Calculated properties

[SCAN+rVV10] metacinnabar (HgS): volume = 25 Å^3/atom [expt.: volume = 25.05 Å³/atom (diffraction)]
[mBEEF] ZrGa2-type TiAl2: volume = 16 Å^3/atom [expt.: volume = 16.09 Å³/atom (diffraction)]
[PBEsol+D3(BJ)] tetragonal GeP: volume = 17 Å^3/atom [expt.: GeP (C2/m): volume = 20.75 Å³/atom (90 K, diffraction)]
[revTPSS] tetragonal Pt4 Rh3 Ru1 [P4/mmm]: volume = 15 Å^3/atom
[GGA-PBEsol] GePb3C3Sn [Cm]: volume = 21 Å^3/atom
[PET-OMAD-S (machine-learned potential)] trigonal Cd4 S1 Se1 Te2 [P3m1]: volume = 30 Å^3/atom
[HSE] monoclinic Al1 Ca2 Tl3 [Cm]: volume = 27 Å^3/atom
[GGA-PBEsol] rhombohedral F3 Li3 O3 W1 [R3]: volume = 10 Å^3/atom
[SCAN] cubic Cd2 Ir1 [Fm-3m]: volume = 21 Å^3/atom
[HSE] MnP-type ZrTe [Pnma]: volume = 24 Å^3/atom [expt.: volume = 24.20 Å³/atom (293 K, diffraction)]
[LAK] tetragonal Pd2 Pt1 Sn1 [P4/mmm], -3% biaxial strain in the (001) plane: volume = 17 Å^3/atom
[r2SCAN+SOC] tetragonal Al1 Ba1 In1 [I4/mmm]: volume = 32 Å^3/atom
[DFT-LDA] tetragonal Cs2 F5 O1 Sb1 [I4mm]: volume = 20 Å^3/atom
[GGA-PBEsol] orthorhombic Ru1 Si2 Zr2 [Immm]: volume = 16 Å^3/atom
[HSE] tetragonal H1 Rb1 S1 [I4/m]: volume = 24 Å^3/atom
[r2SCAN+rVV10] Hf3S4Se2 [Cm]: volume = 23 Å^3/atom
[PET-OMAD-S (machine-learned potential)] Al4NAs3 [Amm2]: volume = 19 Å^3/atom
[DFT-LDA] MoSi5C6 [P3m1]: volume = 11 Å^3/atom
[optB88-vdW] Cs2GeF2Cl4 [I4/mmm], at 4 GPa: volume = 23 Å^3/atom
[MACE-MPA-0 (machine-learned potential)] orthorhombic Hg2 Mg1 Mn2 Te5 [Imm2] (remark: not the ground state): volume = 35 Å^3/atom
[r²SCAN] orthorhombic C4 Ca1 Y1 [Cmmm], +3% uniaxial strain along [001]: volume = 15 Å^3/atom
[r²SCAN] trigonal Pt2 Rh1 [P-3m1]: volume = 15 Å^3/atom
[DFT-LDA] Cd3Zn2Se2Te3 [R3m]: volume = 29 Å^3/atom
[DFT-LDA] rhombohedral Cl1 Cs1 H1 Rb1 [R3m], -0.8% biaxial strain in the (0001) plane: volume = 31 Å^3/atom